## hexagonal K5AgTe3 (space group P-62m)
HSE06@PBE results
computed smallest direct gap: 1.889 eV

## trigonal Ga2Al3BP6 (space group P3m1)
PBE0@PBE results
computed smallest direct gap: 2.089 eV

## hexagonal Rb5AgSe3 (space group P-62m)
HSE06@PBE results
computed smallest direct gap: 1.776 eV

## ReO3-type WO3
GW (G0W0@LDA) results
computed smallest direct gap: 2.380 eV
lab value: WO3 (P21/c): smallest direct gap = 3.5 eV (direct optical gap, photoelectrochemical)

## rhombohedral In3AlPAs3 (space group R3m)
PBE+D3(BJ) results
computed smallest direct gap: 0.438 eV

## orthorhombic Si2GeO6 (space group C222)
PBEsol results
computed smallest direct gap: 4.506 eV

## monoclinic Pb2SeTe (space group P21/m)
GLLB-SC results
computed smallest direct gap: 1.205 eV
lab value: PbSe0.5Te0.5 (alloy, Fm-3m): band gap = 0.3 eV (300 K, optical gap)

## beta-NaS (space group P63/mmc)
PBE results
computed smallest direct gap: 1.198 eV

## GaInAs2 (space group P3m1)
HSE03 results
computed smallest direct gap: 0.282 eV
lab value: Ga0.5In0.5As (alloy, F-43m): band gap = 0.72 eV (polycrystal, 300 K, direct, n = 5e16 to 2.5e18 cm-3, photoconductivity)

## rhombohedral Zn2SnGeO6 (space group R3), +3% biaxial strain in the (0001) plane
HSE06@PBE results
computed smallest direct gap: 2.575 eV

## cubic SiGe3C4 (space group P-43m), +3% biaxial strain in the (111) plane
GW (G0W0@PBE) results
computed smallest direct gap: 2.167 eV

## cubic GaP (space group F-43m), on the lattice of GaAs
HSEsol results
computed smallest direct gap: 1.724 eV
lab value: unstrained GaP (F-43m): smallest direct gap = 2.78 eV (E0 end point of the alloy series)

## monoclinic LuScTaNbO8 (space group P2)
HSE06 results
computed smallest direct gap: 5.313 eV

## cubic NaBeAs (space group F-43m)
GW (G0W0@PBEsol) results
computed smallest direct gap: 2.597 eV

## ZnO (space group P42/mnm), +3% biaxial strain in the (001) plane
GW (G0W0@PBE) results
computed smallest direct gap: 1.698 eV
lab value: unstrained ZnO (P63mc): band gap = 3.2 eV (bulk)

## rhombohedral ScInGa2O6 (space group R3)
PBE0 results
computed smallest direct gap: 5.446 eV

## zincblende BP, +2.4% biaxial strain in the (110) plane
LDA results
computed smallest direct gap: 2.919 eV
lab value: BP (F-43m): smallest direct gap = 4.25 eV (film, photo- and electroreflectance)

## cubic La3YAl4O12 (space group Im-3m)
PBEsol results
computed smallest direct gap: 3.322 eV

## rhombohedral SnGe2Si7 (space group R3m)
revPBE results
computed smallest direct gap: 0.469 eV

## orthorhombic YSc2N3 (space group Immm)
PBE results
remark: doubtful: the gap is so narrow that the bands may be crossed or inverted
computed smallest direct gap: 0.578 eV

## monoclinic WMoS2Se2 (space group Pm), -3% biaxial strain in the (001) plane
HSE06@PBE results
computed smallest direct gap: 1.725 eV
lab value: WMoS2Se2 (alloy, P63/mmc): optical gap = 1.74 eV (nanostructure, UV-Vis absorbance)

## rhombohedral InAl4Sb5 (space group R3m)
LDA results
remark: doubtful: the result may owe much to the strain of another method's geometry
computed smallest direct gap: 0.612 eV

## LiAgCSe3 (space group Cc)
r2SCAN results
computed smallest direct gap: 1.454 eV

## HfZrSe4, two-dimensional structure, -1.5% uniaxial strain along a shortest lattice vector
LDA results
computed smallest direct gap: 0.177 eV